Formula; Symmetry; Functional; Remark; Compression modulus [GPa]; measured
zirconium vanadium nitride (Zr2VN3); P-3m1; GGA-PBEsol; doubtful; 280; -
MgZn4O5; R3m; MACE-MPA-0+D3(BJ) (machine-learned potential); -; 136; -
Ni4SiGeO8; F-43m; MACE-MPA-0 (machine-learned potential); -; 220; -
L12 Co3Al; -; EAM (force field); -; 201; -
marcasite-type osmium diphosphide; Pnnm; GGA-PBEsol; -; 228; -
In4As2NSb; Pm; PET-MAD-S 1.6 (machine-learned potential); -; 61; -
Sn3Ti2S5Se5; P3m1; SevenNet-l3i5+D3(BJ) (machine-learned potential); -; 39; -
gallium arsenide (GaAs); -; GGA-PBEsol; -; 66; bulk modulus = 75.5 GPa (zincblende, 300 K)
yttrium oxyiodide (YOI); P4/nmm; PBE+D3(BJ); -; 36; -
In4Al2As3N3; Cm; PET-MAD-S 1.6 (machine-learned potential); -; 92; -
TiYSrB2O7; R3; SevenNet-0 (machine-learned potential); -; 64; -
chromium niobium carbide (Cr5NbC6); Pmmm; PET-OMat-S (machine-learned potential); -; 235; -
zinc cadmium mercury selenide (Zn2CdHgSe4); P-42m; Stillinger-Weber (force field); -; 59; -
rock-salt zirconium nitride; -; r²SCAN+D3(BJ)-ATM; -; 269; bulk modulus = 216 GPa (single crystal, from measured single-crystal elastic constants)
BiBa4AsSb2O12; I4/mmm; MACE-MPA-0 (machine-learned potential); -; 120; -
tantalum niobium phosphide (TaNbP4); Cm; PET-OMat-S (machine-learned potential); -; 139; -
scandium gallium aluminum nitride (Sc2GaAlN4); I-4; PET-OMat-S (machine-learned potential); -; 155; -
LiPdAgIn intermetallic; F-43m; GGA-PBEsol; -; 99; -
scandium gallium aluminum oxide (ScGa2AlO6); R3; SevenNet-l3i5 (machine-learned potential); -; 191; -
W2Co2BP; Pmn21; MACE-MPA-0 (machine-learned potential); -; 331; -
tungsten molybdenum silicide (WMo2Si6); C222; SevenNet-0 (machine-learned potential); -; 198; -
manganese iron ruthenium arsenide (Mn3FeRu2As3); Amm2; SevenNet-l3i5 (machine-learned potential); -; 175; -
SnSiGe2; Cm; GFN1-xTB (tight binding); -; 73; -
titanium tungsten tin sulfide (TiW2SnS8); C2/m; PET-MAD-S 1.6 (machine-learned potential); -; 45; -
ZnMg5Hg2S4Se4; P1; PET-OMat-S+D3(BJ) (machine-learned potential); -; 54; -
MgNa4Te2Br2; I4/mmm; PET-MAD-S 1.6 (machine-learned potential); -; 27; -
Ga2B2N2SbAs; Pm; MACE-MPA-0 (machine-learned potential); -; 84; -
ditantalum nitride (Ta2N); P-31m; PET-MAD-S 1.6 (machine-learned potential); -; 240; Ta2N (phase not stated): bulk modulus = 360 GPa
Pb2SnGe8Si3; Cm; PET-OMat-S (machine-learned potential); -; 50; -
Cd2Mg3ZnO6; P1; MACE-MPA-0 (machine-learned potential); -; 95; -
Pb8SSe3Te4; C2/m; GGA-PBEsol; -; 50; -
ZnCdGeS4; Imma; PET-MAD-S 1.6+D3(BJ) (machine-learned potential); -; 81; -